Computed values

[PET-OMat-S (machine-learned potential)] MgZn₃S₂Se₂ (space group #25): average volume per atom = 22.6 Å³ per atom
[PET-OMat-S (machine-learned potential)] In₂SnBr₂I₂ (space group #12): average volume per atom = 39.6 Å³ per atom
[PET-OMat-S (machine-learned potential)] iron monoaluminide (FeAl) (space group #74): average volume per atom = 12.5 Å³ per atom; vs lab value: FeAl (Pm-3m): volume 12.32 Å³/atom (diffraction)
[rVV10] BiAsSe3 (space group R3m): average volume per atom = 26.9 Å³ per atom
[SevenNet-0 (machine-learned potential)] Co3Pt2NiSi3 (space group P3m1): average volume per atom = 13.5 Å³ per atom
[BEEF-vdW] NiPt₃O₈ (space group #164) (remark: doubtful: it relaxed to a cell whose proportions differ from the given one's by over 8%): average volume per atom = 12.6 Å³ per atom
[DFT-r2SCAN] Nb₂Fe (space group #140): average volume per atom = 15.5 Å³ per atom
[SevenNet-l3i5 (machine-learned potential)] MnFe₂Co (space group #187): average volume per atom = 11.2 Å³ per atom
[DFT-r2SCAN] Nb₃WC₄ (space group #166): average volume per atom = 11.0 Å³ per atom
[DFT-r2SCAN] LaPdAuAg (space group #160): average volume per atom = 22.3 Å³ per atom
[r2SCAN+SOC] Zr3Au (space group P4/mmm): average volume per atom = 21.5 Å³ per atom; vs lab value: Zr3Au (Pm-3n): volume 20.64 Å³/atom (diffraction)
[DFT-PBEsol] YPt2Ge2 (space group P4/nmm): average volume per atom = 18.1 Å³ per atom
[MACE-MPA-0 (machine-learned potential)] NaLaTiO4 (space group P4/nmm): average volume per atom = 13.5 Å³ per atom
[DFT-HSE06] ScAg2InO4 (space group P-3m1): average volume per atom = 14.3 Å³ per atom
[PET-MAD-S 1.6 (machine-learned potential)] CaAu₄Cd₂ (space group #139): average volume per atom = 20.3 Å³ per atom
[Stillinger-Weber (force field)] Cd₄S₃Se (space group #31): average volume per atom = 25.5 Å³ per atom
[DFT-r2SCAN] CsRbPdH₄ (space group #119): average volume per atom = 23.2 Å³ per atom
[DFT-r2SCAN] Zn₂SeTe (space group #156): average volume per atom = 25.6 Å³ per atom
[DFT-PBEsol] AgBO2 (space group C2/c): average volume per atom = 12.1 Å³ per atom
[PET-OMAD-S+D3(BJ) (machine-learned potential)] InGa₂B₂P₅ (space group #160): average volume per atom = 16.9 Å³ per atom
[HSE06+D3] lizardite (Mg₃H₄Si₂O₉) (space group #157): average volume per atom = 9.8 Å³ per atom; vs lab value: volume 9.90 Å³/atom (diffraction)
[DFT-r2SCAN] Pt₂Co₄NiAl₇ (space group #6): average volume per atom = 12.4 Å³ per atom
[DFT-r2SCAN] CoB (space group Cmcm): average volume per atom = 7.6 Å³ per atom; vs lab value: CoB (Pnma): volume 7.86 Å³/atom (diffraction)
[DFT-r2SCAN] BeZnCd₄Te₆ (space group #8): average volume per atom = 31.6 Å³ per atom
[PET-OMAD-S+D3(BJ) (machine-learned potential)] Li₄SrAs₂ (space group #166): average volume per atom = 17.5 Å³ per atom
[DFT-PBEsol] Mn₂Co₄ZnIn (space group #123): average volume per atom = 11.9 Å³ per atom
[DFT-HSE06] Cu₄Si₂Te₅Se (space group #1): average volume per atom = 25.3 Å³ per atom
[revM06] MgGaAlSe₂Te₂ (space group #5): average volume per atom = 28.8 Å³ per atom
[DFT (LDA)] RbICl₆ (space group #166): average volume per atom = 26.7 Å³ per atom
[DFT-PBEsol] La3GdCd12 (space group P-6m2): average volume per atom = 24.4 Å³ per atom
[HISS+SOC] Sc₆P₂As₃Sb (space group #12): average volume per atom = 20.6 Å³ per atom
[PET-OMat-S (machine-learned potential)] Tl₃In₂I₅ (space group #12): average volume per atom = 44.5 Å³ per atom